Calculated properties

According to rev-vdW-DF2, h-boron nitride in P6₃/mmc, hexagonal (+1.5% isotropic strain within the (0001) plane) has a lowest optical-branch frequency at the BZ center (negative for an imaginary mode) of 39.42 cm-1.
At the PBEsol level, a nanosheet of ScSb₃Se₂Te₄ (uniaxial strain ε_yy = +4.8%, y in-plane and ⊥ shortest lattice vector) (remark: doubtful) shows a CBM depth below vacuum of 4.32 eV.
According to LDA, orthorhombic GaCuSeTe in I2₁2₁2₁, orthorhombic (+3% biaxial strain in (001), no Poisson relaxation) has a lowest optical-branch frequency at the BZ center (negative for an imaginary mode) of 64.07 cm-1.
According to SevenNet-l3i5 (machine-learned potential), monoclinic Al₃PAsSb in Cm, monoclinic (remark: without LO-TO splitting) has a highest-frequency Γ mode without LO–TO splitting of 377 cm-1.
At the PET-MAD-S 1.6 (machine-learned potential) level, rhombohedral In₂CS in R-3m, rhombohedral (remark: without LO-TO splitting) shows a highest-frequency Γ mode without LO–TO splitting of 413 cm-1.
According to LDA, rhombohedral TaLi₇O₆ in R3, rhombohedral (+3% [0001] uniaxial strain) has a mean atomic volume of 8.9 A^3/atom.
According to PBE, In3Li5O4 in Pm has an average distance from the Li site to its 2 nearest neighbors of 1.844 angstrom.
At the r2SCAN level, Mg2CdZnO4 in Pm (+1.6% biaxial strain in the (001) plane) shows an E(ε) − E(0) of 3.197 meV per atom and an avg. in-plane stress (+ = tension) of 2.502 GPa.
According to r2SCAN+rVV10, tetragonal NiCoHfSi₂ in I-4m2, tetragonal (remark: doubtful) has a mean atomic volume of 13.2 A^3/atom.
According to PBE, orthorhombic CrW₃O₁₂ in Pmmm, orthorhombic (fixed W₃MoO₁₂ cell) (remark: doubtful) has a density of states N(E) averaged over approximately E_F ± 0.4 eV of 0.392 states/eV per atom.
According to LAK, cubic Cd₂Sc in Fd-3m, cubic has a density of states N(E) averaged over approximately E_F ± 0.2 eV of 0.892 states/eV per atom.
At the TASK level, CrSiTe3 in R-3 shows a total magnetic moment per atom of 0.60 μB per atom. In the lab, it shows a saturation moment per atom of 0.6 μB (layered van der Waals honeycomb, single crystal, 2 K, isothermal magnetization).
At the mBJ level, Ga2AlPAs2 in Imm2 (+1% biaxial strain in the (001) plane) shows an electron effective mass of 0.13 mₑ.
According to rigid-ion Morse (force field), Li2SiO3 in Cmc21 (-2.4% biaxial strain in the (100) plane) has a mean atomic volume of 9.8 A^3/atom. Measurements on unstrained Li2SiO3 (Cmc21) find a volume of 9.83 Å³/atom (298 K, diffraction).
At the r2SCAN level, monoclinic Ni₃PtTi₄Si₄ in Pm, monoclinic (+1.2% isotropic strain within the (001) plane) shows a mean atomic volume of 13.6 A^3/atom.
According to HSE06@PBE, In4P3As in Amm2 (+2% uniaxial strain along [001]) has a calculated band gap of 0.97 eV.
At the LDA level, rhombohedral cesium hexafluoroarsenate (CsAsF₆) in R-3, rhombohedral (remark: without LO-TO splitting) shows a highest-frequency Γ mode without LO–TO splitting of 676 cm-1.
According to PBEsol, trigonal W₂HfCN₂ in P3m1, trigonal has a density of states N(E) averaged over approximately E_F ± 0.2 eV of 0.433 states/eV per atom.
At the LDA level, hexagonal Ni₆Si₂Ge in P-6, hexagonal (at a pressure of 5 GPa) shows a density of states N(E) averaged over approximately E_F ± 0.2 eV of 0.312 states/eV per atom.
At the PBE level, BaSnO3 in R32 shows an electron effective mass of 0.34 mₑ. Experimentally, BaSnO3 (cubic perovskite, Pm-3m) has an electron mass of 0.19 m_e (film, 1.6e+19 carriers per cm³, n-type, at or below this carrier density).
At the PBE level, anatase TiO2 in I41/amd (remark: without LO-TO splitting) shows a highest-frequency Γ mode without LO–TO splitting of 606 cm-1. Experimentally, it has a highest zone-centre phonon of 639 cm⁻¹ (anatase, powder, Raman).
According to PET-OMAD-S (machine-learned potential), a nanosheet of GaIn₃Se₃S (biaxially strained in plane by +0.75%) has an E(ε) − E(0) of 0.842 meV per atom and a mean in-plane stress (σ_xx + σ_yy)/2 (negative in compression) of 0.535 N/m.
According to HSEsol, orthorhombic Ti₂ZrPb₃O₉ in Pmm2, orthorhombic (+1% isotropic strain within the (001) plane) has a calculated band gap of 3.31 eV.
According to LDA, monoclinic GeSi₂N₄ in Pm, monoclinic has a calculated band gap of 3.70 eV.
At the PBE level, RhAl2 in P4/mmm shows a mean atomic volume of 17.0 A^3/atom.
According to PBEsol, Nb2Si3C5 in R3m (-2% uniaxial strain along [0001]) has a mean atomic volume of 11.7 A^3/atom.
At the PBE+U level, hexagonal Cr₃AgF₁₀ in P6₃mc, hexagonal shows a largest on-site spin moment of 2.930 μB.
According to PBEsol+U, K2MnF4 in I4/mmm (+1.5% uniaxial strain along [110]) has a calculated band gap of 3.55 eV.
According to PBE, orthorhombic ZrHfSi₂ in Pmc2₁, orthorhombic (-0.8% isotropic strain within the (010) plane) has a density of states N(E) averaged over approximately E_F ± 0.2 eV of 0.251 states/eV per atom, an E(ε) − E(0) of 2.225 meV per atom and an avg. in-plane stress (+ = tension) of -2.561 GPa.
At the PBE level, rock-salt scandium bismuthide in Fm-3m, cubic shows a mean atomic volume of 27.4 A^3/atom.
At the LDA level, Ag3Sn in P-6m2 (at 10 GPa) shows a volumetric strain of -7.456 %.
At the MACE-MPA-0 (machine-learned potential) level, rhombohedral Ni₃PtSi₄ in R3, rhombohedral shows a formation enthalpy of -0.43 eV per atom.